DFT results

Within WC, ordered CdTe0.5S0.5 (P-4m2, tetragonal) is found to have a computed band gap of 0.3 eV.
NaCaAt3 (P63/mmc, hexagonal) was studied in HLE17, where its computed lowest direct bandgap equals 2.901 eV.
Within HSE, Nb2Sn (Cmmm, orthorhombic) (remark: without LO-TO splitting) is found to have a maximum zone-center phonon frequency (no LO-TO splitting) of 254 cm^-1.
CsTiO6I (P312) (-1% biaxial strain in the (0001) plane) was studied in r2SCAN+D3(BJ), where its minimum optical phonon frequency ω_min at the Γ point (imaginary modes negative) equals 58.11 cm^-1, its one-third of the trace of the high-frequency dielectric tensor equals 3.317, its long-wavelength index of refraction (isotropic average) equals 1.821 and its double refraction (ne − no) equals -0.323.
Within PBEsol+D3(BJ), LiAg3Ge2O6 (P21, monoclinic) (remark: doubtful: it includes the strain energy of another functional's geometry) is found to have an energy of mixing ΔE_mix (reference states: Ag2GeO3 and Li2GeO3, both in space group P212121) of 0.117 meV atom⁻¹.
Mg2AgInSe4 (I-42m, tetragonal) ((100)-plane biaxial strain: +0.75%) was studied in HSE, where its computed band gap equals 2.1 eV.
AgCu2AuSn2 (I4mm) (+3.6% shear strain between [110] and [001]) was studied in MS0, where its computed band gap equals 0.0 eV.
BaSr2H3O3Br3 (R3, rhombohedral) was studied in r2SCAN+D4, where its heat of formation equals -2.3 eV per atom.
Na2MnSnI6 (R3, rhombohedral) was studied in GGA-PBEsol, where its heat of formation equals -0.9 eV per atom.
Within DFT-LDA, PbSe2 (I4/mcm) (+1.5% biaxial strain in the (001) plane, other dimensions held) is found to have a strain energy of 4.912 meV atom⁻¹ and an average in-plane stress (tensile positive) of 2.000 GPa.
Na2BaS2 (I4/mmm, tetragonal) was studied in LDA+SOC, where its directional harmonic mean hole mass ⟨1/mh*⟩⁻¹ equals 0.638 m_e.
Within PET-OMat-S (machine-learned potential), HfTaWMo (Cmm2, orthorhombic) is found to have a minimum optical phonon frequency ω_min at the Γ point (imaginary modes negative) of 66.09 cm^-1.
LaRu2SiAs (I4mm) (-0.5% biaxial strain in the (001) plane) was studied in HSE (remark: without LO-TO splitting), where its maximum zone-center phonon frequency (no LO-TO splitting) equals 383 cm^-1.
Sr2PdPtCd6 (Amm2) was studied in BEEF-vdW (remark: doubtful: it includes the strain energy of another functional's geometry), where its heat of formation equals -0.4 eV per atom.
Ni3In2Ge (P6/mmm) (-1.6% biaxial strain in the (11-20) plane) was studied in HSE, where its computed band gap equals 0.0 eV.
Sr2SH2 (I4/mmm, tetragonal) was studied in GGA-PBEsol (remark: without LO-TO splitting), where its maximum zone-center phonon frequency (no LO-TO splitting) equals 963 cm^-1.
Within GGA-PBEsol, AuCuGa2Se4 (I-42m) is found to have a heat of formation of -0.4 eV per atom.
ordered Mg0.25Hg0.75Se (I-42m, tetragonal) was studied in r²SCAN, where its directional harmonic mean hole mass ⟨1/mh*⟩⁻¹ equals 0.106 m_e.
Cs2TlInTe2 (Pm) (2 + 2 superlattice) was studied in GGA-PBEsol, where its one-third of the trace of the high-frequency dielectric tensor equals 7.439 and its long-wavelength index of refraction (isotropic average) equals 2.727.
Within revTPSS, CoPt4 (I4/m, tetragonal) is found to have a density of states within about 0.4 eV of the Fermi energy of 1.230 states/eV per atom, a spin polarisation in the vicinity of the Fermi level of -23.39 % and a maximum site-projected spin moment of 2.046 Bohr magnetons.
Na2InScS4 (P-3m1) was studied in r2SCAN-L, where its directional harmonic mean hole mass ⟨1/mh*⟩⁻¹ equals 0.674 m_e.
ordered Sc0.5In0.25Ga0.25N (Pm, monoclinic) was studied in RPA@r2SCAN, where its heat of formation equals -1.0 eV per atom.
Within HSE, ScY3Ag2 (P4/mmm, tetragonal) (remark: doubtful: it includes the strain energy of another functional's geometry) is found to have a heat of formation of -0.2 eV per atom.
In the lab, In0.75Al0.25P (alloy, P63mc) shows a band gap of 2.05 eV (nanostructure, 300 K, cathodoluminescence). ordered In0.75Al0.25P (R3m, rhombohedral) (at the lattice parameters of In3AlAs4) was studied in HISS, where its computed lowest direct bandgap equals 1.685 eV.